Computed values

tetragonal Cs₅AgO₂Te [P4/mmm, No. 123] was studied in MACE-MPA-0 (machine-learned potential), where its second-order elastic constant C44 equals 5.58 GPa, its Poisson's ratio νH in the Hill approximation equals 0.316, its polycrystalline P-wave velocity equals 2.601 km s⁻¹, its polycrystalline transverse sound velocity equals 1.350 km s⁻¹ and its ΘD (elastic) equals 131.3 K.
hexagonal V₄InGeN₂ [P6̄m2, No. 187] was studied in HISS, where its computed band-gap energy equals 0.00 eV.
Within DFT-PBEsol, cubic ScNi [Pm3̄m, No. 221] is found to have a K0 of 119 GPa.
Within DFT-r2SCAN, trigonal PtSeTe [P3̄m1, No. 164] (-2.25% axial strain in the [11̄00] direction) is found to have a DOS near EF (about ±0.2 eV) of 0.353 states/eV per atom.
orthorhombic CaPbTi₂O₆ [Amm2, No. 38] was studied in DFT-r2SCAN, where its length of lattice vector a equals 3.771 angstrom, its lattice parameter b equals 7.574 angstrom, its D_calc equals 5.739 g/cm^3 and its average nearest-neighbor distance equals 1.964 angstrom.
GaAsSSe3 [P1] was studied in DFT-PBEsol, where its electron effective mass m* equals 0.52 m_e.
Within HSE06+D3, I2Br [C2] (remark: doubtful: it relaxed to a cell whose proportions differ from the given one's by over 8%) is found to have a cell volume per atom of 45.4 Å3/atom.
Within DFT-r2SCAN, monoclinic CoNi₃Cu₂ [P2/m, No. 10] is found to have a net magnetic moment μ of 0.61 μ_B/atom.
hexagonal TiRu₃ [P6₃/mmc, No. 194] (cell parameters taken from MoRu₃) was studied in DFT-HSE06, where its frequency of the lowest Γ-point optical mode (negative values denote imaginary frequencies) equals -25.99 cm^-1.
TaNiCu4 [F-43m] was studied in DFT-HSE06, where its frequency of the lowest Γ-point optical mode (negative values denote imaginary frequencies) equals 75.83 cm^-1.
Within DFT (LDA), monoclinic Y₂AlGaO₆ [P2₁/c, No. 14] is found to have an electron effective mass m* of 0.50 m_e.
orthorhombic V₅Pt [Cmmm, No. 65] was studied in SevenNet-0 (machine-learned potential), where its ΔHf equals -0.27 eV atom⁻¹.
When unstrained ZnS0.5Te0.5 (alloy) is measured, the band gap is 2.36 eV. tetragonal Zn₂STe [P4̄m2, No. 115] (+1.6% [001] uniaxial strain, lateral dimensions fixed) was studied in DFT-HSE06, where its computed band-gap energy equals 1.87 eV.
NbVPd2 [P4/mmm] was studied in rMS-RPBEl, where its computed band-gap energy equals 0.00 eV.
tetragonal ZnAl₂SnN₄ [I4̄, No. 82] was studied in DFT-r2SCAN, where its cell volume per atom equals 11.8 Å3/atom.
trigonal NaLiHfF₆ [P312, No. 149] was studied in mTASK (remark: doubtful), where its electron effective mass m* equals 8.22 m_e.
Within DFT-HSE06, hexagonal TiWAl [P6₃/mmc, No. 194] (remark: without LO-TO splitting) is found to have a highest-frequency Γ mode without LO–TO splitting of 396 cm^-1.
Within DFT-PBEsol, tetragonal Ti₃HfCu₂ [P4/mmm, No. 123] (remark: without LO-TO splitting) is found to have a highest-frequency Γ mode without LO–TO splitting of 243 cm^-1.
NiAuIn4 [P4/mmm] was studied in LAK, where its DOS near EF (about ±0.2 eV) equals 0.363 states/eV per atom.
Within DD-RSH-CAM, monoclinic MgLa₂HfO₆ [C2/m, No. 12] is found to have a computed smallest direct gap of 6.872 eV.
orthorhombic ScIn₂AlN₄ [Cmmm, No. 65] was studied in DFT-PBEsol, where its cell volume per atom equals 11.2 Å3/atom.
tetragonal AgIn₂PSe₂ [I4̄m2, No. 119] was studied in PET-MAD-S 1.6 (machine-learned potential), where its ΔHf equals -0.47 eV atom⁻¹.
Sn5GeSi3C [Cm] (-4.5% biaxial strain in the (001) plane, other dimensions held) was studied in DFT (LDA), where its computed band-gap energy equals 0.00 eV.
As measured, unstrained AlSb (F-43m) has a highest zone-centre phonon of 319 cm⁻¹ (infrared reststrahlen reflectivity). Within DFT-PBEsol, B3 AlSb ((110) in-plane biaxial strain of +1.5%, no out-of-plane cell relaxation) (remark: without LO-TO splitting) is found to have a highest-frequency Γ mode without LO–TO splitting of 303 cm^-1.